r2SCAN+D3(BJ) run on bcc Ag finished: density of states within about 0.2 eV of the Fermi level = 0.269 states/eV per atom, mean Fermi velocity = 14.42 10⁵ m/s, elastic constant C11 = 104.9 GPa, elastic constant C12 = 114.6 GPa, elastic constant C44 = 63.81 GPa
LDA run on VAl (P-6m2, no. 187), biaxially strained by +1.5% in the (0001) plane finished: density of states within about 0.2 eV of the Fermi level = 0.705 states/eV per atom, energy relative to the unstrained cell = 6.825 meV/atom, mean in-plane stress, positive in tension = 5.026 GPa
LDA run on PbTiCSn (Pmm2) finished: density of states within about 0.2 eV of the Fermi level = 0.577 states/eV per atom
LDA run on HfZrSi2 (Pmmm, no. 47) finished: density of states within about 0.2 eV of the Fermi level = 0.425 states/eV per atom, mean Fermi velocity = 4.425 10⁵ m/s
r2SCAN run on VCrAsP (P3m1, no. 156), at a pressure of 1.5 GPa finished: density of states within about 0.2 eV of the Fermi level = 0.521 states/eV per atom, mean Fermi velocity = 2.808 10⁵ m/s
PBE run on Al3Ru (P4/mmm, no. 123) finished: density of states within about 0.2 eV of the Fermi level = 0.304 states/eV per atom
AM05 run on MoWN2 (Imm2, no. 44), (010) in-plane biaxial strain of +1.6%, no out-of-plane cell relaxation finished: density of states within about 0.2 eV of the Fermi level = 0.440 states/eV per atom
PBE run on MoNbS3Se (P3m1, no. 156) finished: density of states within about 0.2 eV of the Fermi level = 0.454 states/eV per atom
r2SCAN run on Nb3Ta2C5 (P-6m2, no. 187), constrained to the Ta2Nb3N5 lattice finished: density of states within about 0.2 eV of the Fermi level = 0.677 states/eV per atom
LDA run on MoGeSi (Cm, no. 8) finished: density of states within about 0.2 eV of the Fermi level = 0.123 states/eV per atom
PBE run on Al2CoRu (I4/mmm, no. 139), ε_[100] = +2%, uniaxial (remark: doubtful) finished: density of states within about 0.2 eV of the Fermi level = 0.499 states/eV per atom
PBE run on AlTi4CN4 (R3m, no. 160) finished: density of states within about 0.2 eV of the Fermi level = 0.323 states/eV per atom
PBEsol run on Ti2WZrC4 (R-3m, no. 166), biaxially strained by -3% in the (0001) plane finished: density of states within about 0.2 eV of the Fermi level = 0.255 states/eV per atom, energy relative to the unstrained cell = 36.16 meV/atom, mean in-plane stress, positive in tension = -18.65 GPa
revTPSS run on fcc Pt, at a pressure of 3 GPa finished: density of states within about 0.2 eV of the Fermi level = 1.725 states/eV per atom, mean Fermi velocity = 4.429 10⁵ m/s, Drude plasma energy (mean over directions) = 8.964 eV, resistivity times mean free path, ρλ (mean over directions) = 3.493 10⁻¹⁶ Ω m² [observed: Pt (Fm-3m) at ambient pressure: plasma energy 5.15 eV (Drude fit by eye to infrared optical constants)]
PBEsol run on PbHgSe2 (P4/mmm, no. 123) finished: density of states within about 0.2 eV of the Fermi level = 0.269 states/eV per atom, mean Fermi velocity = 6.717 10⁵ m/s, shear modulus (Hill average) = 21.67 GPa, Young's modulus (Hill average) = 57.89 GPa, elastic constant C11 = 86.27 GPa, elastic constant C12 = 56.82 GPa
PBEsol run on NiCoSi (Amm2, no. 38), constrained to the PtNiSi lattice finished: density of states within about 0.2 eV of the Fermi level = 0.969 states/eV per atom, spin polarisation near the Fermi level = -56.83 %, largest spin moment on one atom = 1.339 μB